Computed values

Q: What does DFT-PBE give for rhombohedral HgMgS2 (No. 160) (remark: without LO-TO splitting)?
A: The highest zone-center phonon frequency is 318 cm⁻¹.

Q: What does DFT-PBE give for trigonal GaBP2 (No. 156) (remark: doubtful)?
A: The mean electronic relative permittivity is 10.29 and the long-wavelength refractive index (mean over directions) is 3.208.

Task: estimate the DFT-PBE result for rhombohedral AlGa2ScO6 (No. 146).
Answer: bulk modulus 192 GPa

Task: estimate the DFT (LDA) result for rhombohedral K2ClBr (No. 166) (+2.25% (0001) biaxial strain).
Answer: lowest optical phonon at the zone centre (negative if imaginary) 96.56 cm⁻¹

When unstrained SnO2 (rutile (cassiterite), P42/mnm) is measured, the highest zone-centre phonon is 773 cm⁻¹ (Raman).
Q: What does DFT (r2SCAN) give for trigonal SnO2 (tin(IV) oxide) (No. 154) (lattice fixed to that of TiO2) (remark: without LO-TO splitting)?
A: The highest zone-center phonon frequency is 830 cm⁻¹.

Task: estimate the DFT-PBEsol result for tetragonal NbHfO4 (No. 115) ([001] axis strained uniaxially by -1%).
Answer: volume 10 Å³ per atom

Task: estimate the PBE+U result for rhombohedral Ni6FeO8 (No. 166).
Answer: formation energy -1.3 eV per atom

Q: What does rev-vdW-DF2 give for Nb4Se3 (R-3m)?
A: The computed band gap is 0.0 eV.

Task: estimate the DFT-PBEsol result for Co3Pd (Imm2) (spins alternating (100) planes).
Answer: net magnetic moment 0.0 μB per atom

In the lab, unstrained SiC (6H, P63mc) shows an electron mass of 0.61 m_e.
Q: What does DFT-PBE give for 6H-carborundum (+2.4% (11-20) biaxial strain)?
A: The mean electron effective mass is 0.50 electron masses.

Task: estimate the PET-OMAD-S (machine-learned potential) result for tetragonal Ba3Si2 (No. 96).
Answer: lowest optical phonon at the zone centre (negative if imaginary) 31.94 cm⁻¹

Q: What does MACE-MPA-0+D3(BJ) (machine-learned potential) give for tetragonal AlIn2ScN4 (No. 111)?
A: The formation energy is -0.8 eV per atom.

Q: What does CHGNet 0.3.0 (machine-learned potential) give for rhombohedral HfGeO4 (hafnium germanate) (No. 166)?
A: The elastic constant C44 is 155.8 GPa, the Poisson's ratio (Hill average) is 0.384, the longitudinal speed of sound in a polycrystal is 6.032 km/s, the transverse speed of sound in a polycrystal is 2.618 km/s and the elastic Debye temperature is 405.9 K.

Task: estimate the AM05 result for cubic MnHf (No. 221).
Answer: density of states within about 0.2 eV of the Fermi level 1.226 states/eV per atom, mean Fermi velocity 3.520 10⁵ m/s, spin polarisation near the Fermi level -63.11 % and largest spin moment on one atom 0.847 μB

Task: estimate the DFT (r2SCAN) result for cubic Pb3CdCs4Br12 (No. 229) (+2.4% (001) biaxial strain).
Answer: energy relative to the unstrained cell 6.850 meV/atom and mean in-plane stress, positive in tension 1.147 GPa

Task: estimate the DFT (r2SCAN) result for orthorhombic Nb3B4 (No. 71) ((001)-plane biaxial strain: -3%, cell clamped out of plane).
Answer: density of states within about 0.2 eV of the Fermi level 0.262 states/eV per atom

Q: What does PBE+U give for monoclinic Fe2Cu2Li4O7 (No. 15)?
A: The formation energy is -1.7 eV per atom.

Task: estimate the PBE+D3(BJ) result for orthorhombic MgHgSeTe (No. 25) (remark: without LO-TO splitting).
Answer: highest zone-center phonon frequency 290 cm⁻¹

Q: What does DFT (r2SCAN) give for monoclinic Mn6Rb2O13 (No. 12)?
A: The largest spin moment on one atom is 3.030 μB.

Q: What does revPBE give for trigonal BiIn2Ni2 (No. 156)?
A: The density of states within about 0.2 eV of the Fermi level is 0.550 states/eV per atom.

Task: estimate the DFT-PBEsol result for orthorhombic CuCaOTe (No. 47).
Answer: formation energy -0.7 eV per atom

In the lab, unstrained Lu (P63/mmc) shows a band gap of 0 eV (a metal, no gap).
Q: What does DFT-PBEsol give for Lu (P63/mmc) (-2.25% uniaxial strain along [0001])?
A: The computed band gap is 0.0 eV.

Q: What does DFT-PBEsol give for hexagonal TiHgN2 (No. 194)?
A: The volume is 16 Å³ per atom.

Task: estimate the DFT (LDA) result for trigonal Mo2NbN3 (No. 164).
Answer: density of states within about 0.4 eV of the Fermi level 0.423 states/eV per atom

Task: estimate the DFT-PBEsol result for trigonal ZnCd2MgS4 (No. 156) ([11-20] axis strained uniaxially by +0.8%).
Answer: mean electron effective mass 0.17 electron masses

Task: estimate the PET-OMat-S (machine-learned potential) result for rhombohedral Mo3Nb5 (No. 155).
Answer: lowest optical phonon at the zone centre (negative if imaginary) 97.39 cm⁻¹

In the lab, unstrained Fe3PO7 (rhombohedral, non-centrosymmetric, R3m) shows an ordered moment of 4.3 μB (powder, for Fe).
Q: What does DFT-PBE give for grattarolaite (Fe3PO7) (R3m) (+2.4% biaxial strain in the (0001) plane, other dimensions held) (remark: not the ground state)?
A: The largest spin moment on one atom is 3.990 μB and the mean in-plane stress, positive in tension is 5.966 GPa.

Q: What does HSE06+D3(BJ) give for cubic CuLi2As (No. 225) (lattice fixed to that of Li2NaAs)?
A: The computed band gap is 0.0 eV.

Task: estimate the MACE-MPA-0 (machine-learned potential) result for tetragonal TaTiBa2O6 (No. 123).
Answer: formation energy -3.2 eV per atom

In the lab, unstrained Y2O3 (cubic, Ia-3) shows a band gap of 5.6 eV.
Q: What does HSE06@PBE give for Y2O3 (P-3m1) (on the lattice of La2O3)?
A: The computed band gap is 4.9 eV.

Q: What does DFT-PBE give for trigonal CuAgBr2 (No. 156) (+1% (0001) biaxial strain)?
A: The hole mass (harmonic mean over directions) is 0.544 m_e, the energy relative to the unstrained cell is 0.612 meV/atom and the mean in-plane stress, positive in tension is 0.386 GPa.

Task: estimate the PW91 result for YScCoNi (Pmc21) (remark: doubtful: it includes the strain energy of another functional's geometry).
Answer: formation energy -0.3 eV per atom